Calculated properties

According to PW91, MgZnHf2O6 (space group R3) has a mean electron effective mass of 0.47 m_e.

At the optB86b-vdW level, a 2D form of germanium diselenide (GeSe₂) (space group P3̄m1, trigonal) (4 layers) shows a work function of 5.75 eV.

In the lab, CsPbBr3 (orthorhombic perovskite, Pnma) shows an ionisation energy of 6.53 eV (film, UPS with fitted band onset). According to PBE+D3, the (010) surface of orthorhombic CsPbBr3 (space group Pnma) (4.5 Å film) has an ionization energy of 6.26 eV.

At the PET-OMat-S (machine-learned potential) level, a neutral In-on-Al antisite (site 2 of 2) in InGa2Al2N5 (space group Cm) (30-atom cell, from the pure elements) shows a formation energy of 2.96 eV.

According to DFT-LDA, ordered In₀.₅Ga₀.₅S₀.₅Se₀.₅ (space group R3m, rhombohedral) (remark: doubtful: it includes the strain energy of another functional's geometry) has a formation energy of -0.59 eV/atom.

At the optB88-vdW level, Pt3S2Se4 (space group P3m1) shows a density of states within about 0.4 eV of the Fermi level of 0.220 states/eV per atom.

According to GGA-PBE, CrPAs (space group C2/m, monoclinic) has a calculated band gap of 0.00 eV.

At the GGA-PBE level, ordered FeSn₀.₁₂₅Ge₀.₁₂₅Si₀.₇₅ (space group R3, rhombohedral) shows a density of 6.906 g/cm³, a mean distance to the nearest neighbour of 2.337 Å, a lattice constant a of 6.442 Å, a lattice constant c of 16.19 Å, a mean distance from Ge to its 13 nearest neighbours of 2.627 Å and a mean distance from Sn to its 13 nearest neighbours of 2.707 Å.

According to EAM (force field), the CuAl2-type Ta₂Ni(101) surface (space group I4/mcm, tetragonal) (5.6 Å film) has a surface energy of 2.30 J/m2.

According to r2SCAN+rVV10, aluminum on the tin site in ordered Hf₀.₅Zr₀.₅Ge₀.₅Sn₀.₅O₄ (space group I4̄, tetragonal) (1 in 4) has a net spin moment of the cell of 1 μB and a largest spin moment on one atom of 0.108 μB.

At the PBE+D3(BJ) level, Nb2WMoS8 (space group P3m1) (remark: doubtful) shows a density of states within about 0.4 eV of the Fermi level of 0.349 states/eV per atom.

At the DFT-LDA level, the B27 titanium monosilicide(100) surface (16.1 Å film) shows a density of states within about 0.2 eV of the Fermi level of 0.517 states/eV per atom.

Measurements on Na2MgC2O6 (R-3) find a volume of 10.52 Å³/atom (diffraction). According to GGA-PBE, Na₂MgC₂O₆ (space group R3̄, rhombohedral) has a volume of 10.9 Å³/atom.

According to r2SCAN meta-GGA, the SnPbSTe(010) surface (space group Cm, monoclinic) (6.6 Å film) has an ionization energy of 4.55 eV.

According to PET-MAD-S 1.6 (machine-learned potential), Ge₂BiSbTe₄Se (space group Cm, monoclinic) has a highest zone-centre vibration of the computed cell of 171.3 cm⁻¹.

According to DFT-LDA, Ga₅AlN₅P (space group P3m1, trigonal) has a density of states within about 0.4 eV of the Fermi level of 0.058 states/eV per atom.

At the GGA-PBEsol level, Cd₃SSe₂ (space group Cm, monoclinic) shows a mean distance from S to its 4 nearest neighbours of 2.545 Å.

As measured, FeSe (P4/nmm) has a work function of 5.05 eV (on the (001) face, by laser photoemission, on a cleaved crystal). At the DFT-LDA level, a sheet of FeSe (space group P4/nmm) (2 layers) (remark: doubtful) shows a work function of 4.60 eV.

At the DFT-LDA level, a neutral oxygen vacancy (site 4 of 6) in ordered Hf₀.₇₅Zr₀.₂₅O₂ (space group Amm2, orthorhombic) (24-atom cell, from the pure elements) (remark: doubtful: it includes the strain energy of another functional's geometry) shows a formation energy of 6.93 eV.

At the DFT-LDA level, a neutral Ga vacancy (site 1 of 2) in Ga3AlSb4 (space group Pmm2) (32-atom cell, from the pure elements) (remark: doubtful) shows a formation energy of 2.23 eV.

At the r2SCAN meta-GGA level, the PtAgCu₃(112̄0) surface (space group R3m, rhombohedral) (5.5 Å film) shows a calculated band gap of 0.00 eV.

According to GGA-PBE, the SrGa₂In₂(010) surface (space group Imm2, orthorhombic) (4.9 Å film) has a mean distance to the nearest neighbour of 2.867 Å, a distance between the film's outermost nuclei of 2.997 Å and a shortest distance between two atoms of 2.643 Å.

At the r2SCAN meta-GGA level, the monoclinic sodium nickelate(100) surface (5.0 Å film) shows a net magnetic moment of 0.25 μB/atom.

According to GGA-PBE, ordered Si₀.₅Ge₀.₂₅Sn₀.₂₅ (space group R3m, rhombohedral) has a lattice constant a of 4.111 Å, a lattice constant c of 20.33 Å, a density of 4.144 g/cm³, a mean distance to the nearest neighbour of 2.473 Å and a shortest distance between two atoms other than H of 2.414 Å.